DFT results

When Au3PtGa4 [P4/mmm] is calculated with r2SCAN+SOC, the density of states within about 0.2 eV of the Fermi energy is 0.279 states/eV per atom.
When PdGeS4 [#10] (at a pressure of 2 GPa) is calculated with r2SCAN+rVV10 (remark: without LO-TO splitting), the highest phonon wavenumber at q = 0 (without LO–TO splitting) is 366 1/cm.
We ran PET-OMAD-S (machine-learned potential) on NbMo2Rh [Ama2] (remark: without LO-TO splitting) and found that its highest phonon wavenumber at q = 0 (without LO–TO splitting) is 273 1/cm.
We ran LC-ωPBE on B3N2P [#21] (at a pressure of 3 GPa) and found that its calculated direct band gap is 7.490 eV.
When ordered BaAs0.5P3.5 [#1] is calculated with GGA-PBEsol, the ΔE_f is -0.4 eV atom⁻¹.
When eta-Ti3N2 [R-3m] is calculated with RPA@r2SCAN, the ΔE_f is -1.5 eV atom⁻¹.
When RbK2Ag3Sb2 [R-3m] is calculated with r²SCAN (remark: doubtful), the hole conductivity effective mass (directional harmonic mean) is 0.629 m0.
We ran HSE on calcium cyanamide [#194] and found that its calculated direct band gap is 4.812 eV.
When In2Te [#63] (+1% (100) biaxial strain) is calculated with GGA-PBEsol, the density of states within about 0.2 eV of the Fermi energy is 0.413 states/eV per atom, the strain energy per atom is 0.854 meV per atom and the mean biaxial stress (tension positive) is 0.535 GPa.
We ran MACE-MPA-0 (machine-learned potential) on Mg2SrS3 [P-3m1] and found that its bulk modulus is 63 GPa.
When KCuSe [P63/mmc] is calculated with PET-MAD-S 1.6 (machine-learned potential), the V/N is 24 Å3/atom. As measured, it has a volume of 24.06 Å³/atom (diffraction).
When NbPtAl2 [#123] (under uniaxial strain of -0.75% in the [001] direction) is calculated with SevenNet-l3i5 (machine-learned potential), the V/N is 16 Å3/atom.
We ran GGA-PBEsol on KAuSe2 [#127] and found that its ΔE_f is -0.6 eV atom⁻¹.
We ran MACE-MPA-0 (machine-learned potential) on YScIrZn [F-43m] and found that its bulk modulus is 99 GPa.
We ran PET-OMAD-S (machine-learned potential) on MgBeSe2 [#115] and found that its V/N is 21 Å3/atom.
We ran optB88-vdW on HfSnSe2Te2 [P-3m1] and found that its V/N is 30 Å3/atom.
We ran GGA-PBEsol on Mg3Zr2 [#166] (+2% (0001) biaxial strain) and found that its V/N is 23 Å3/atom.
We ran r²SCAN on Ti2WIn [P4/mmm] and found that its theoretical density is 9.406 g/cm^3, its average nearest-neighbour interatomic distance is 2.780 Å, its a-axis lattice constant is 3.293 Å, its lattice constant c is 6.419 Å and its mean In-site bond distance (CN = 14) is 3.078 Å.
We ran DD-r2SCANH on LaSeCl [#62] (lattice parameters set to LaTeCl values) and found that its calculated direct band gap is 3.005 eV.
We ran TM on Co2FeAl [#123] and found that its ΔE_f is -0.4 eV atom⁻¹. As measured, Co2FeAl (alloy, Pm-3m) has a formation enthalpy of -0.2332 eV/atom (298 K, high-temperature direct synthesis calorimetry).
We ran rev-vdW-DF2 on rubidium silicide [#156] (remark: doubtful) and found that its mean carrier speed at the Fermi energy is 3.312 10⁵ m/s.
When indium oxide [#194] (at a pressure of 6 GPa) is calculated with LDA, the V/N is 13 Å3/atom. When In2O3 (R-3c) at ambient pressure is measured, the volume is 12.61 Å³/atom (diffraction).
We ran mBEEF on LiVPd2 [#123] and found that its ΔE_f is -0.4 eV atom⁻¹.
We ran r2SCAN+D3(BJ) on Ti3Se2S4 [#12] (at a pressure of 1 GPa) and found that its density of states within about 0.2 eV of the Fermi energy is 0.130 states/eV per atom.
We ran r2SCAN+D3(BJ) on Lu2CCl2 [R-3m] (at 3 GPa) and found that its calculated energy band gap is 1.1 eV.
We ran r²SCAN on Ag5Cu [P4/mmm] and found that its density of states within about 0.2 eV of the Fermi energy is 0.264 states/eV per atom, its ħω_p (directional average) is 8.799 eV, its intraband plasma energy for polarisation parallel to the basal plane is 8.860 eV, its Drude ħω_p (c-axis component) is 8.676 eV, its (ρλ)_avg over directions is 8.823 10⁻¹⁶ Ω m² and its (ρλ)_ab is 8.576 10⁻¹⁶ Ω m².
We ran GGA-PBEsol on Li2GaO2F [#164] and found that its bulk modulus is 112 GPa.
We ran r2SCAN+D4 on Mg2LiInS4 [#121] and found that its static dielectric constant ε_0 is 7.
We ran r2SCAN+D3(BJ) on Sc4Se3SCl4 [#42] (-2% (001) biaxial strain) and found that its longest S–neighbour distance in the first coordination sphere is 2.580 Å and its ε_⊥ (normal to the (001) plane) is 1.292 %.
We ran GGA-PBEsol on Zr5In3 [#65] (lattice parameters set to Ti5In3 values) and found that its lowest optical phonon frequency at Γ (imaginary shown as negative) is 76.65 1/cm.
When BaSrPtGe [R3m] is calculated with r²SCAN, the ΔE_f is -0.8 eV atom⁻¹.
When RbK2ReO4 [#82] is calculated with LC-ωPBE, the calculated energy band gap is 9.2 eV.